B4 Co2 Mo1 Ta3 (space group Pmm2, no. 25) by DFT-r2SCAN -> bulk modulus 297 GPa
WC-type ZrTe by DFT-r2SCAN -> bulk modulus 100 GPa
Al2 Mg3 Sn1 Te8 (space group P$\bar{4}$, no. 81) by r2SCAN+rVV10 -> bulk modulus 31 GPa
C4 Hf1 Ta5 (space group C2/m, no. 12) by DFT-r2SCAN -> bulk modulus 263 GPa
Cr5 Ta3 Ti1 V3 (space group Pm, no. 6) by DFT-r2SCAN -> bulk modulus 228 GPa
Zr2W3Si (space group P4332) by DFT-r2SCAN -> bulk modulus 202 GPa
θ-TaN by DFT-r2SCAN -> bulk modulus 361 GPa; vs expt.: bulk modulus = 351 GPa (powder, in situ high-pressure X-ray diffraction)
Co3 H1 Si6 (space group P$\bar{3}$m1, no. 164) by DFT-r2SCAN -> bulk modulus 182 GPa
Al1 C2 Hf2 Zr1 (space group P6$_{3}$/mmc, no. 194) by DFT-r2SCAN -> bulk modulus 159 GPa
Na4 O10 Sr4 Ti1 Zr1 (space group P4, no. 75) by DFT-r2SCAN -> bulk modulus 74 GPa
Co3Si5P (space group P-3m1) by DFT-r2SCAN -> bulk modulus 191 GPa
MnTi3N4 (space group R-3m) by DFT-r2SCAN -> bulk modulus 247 GPa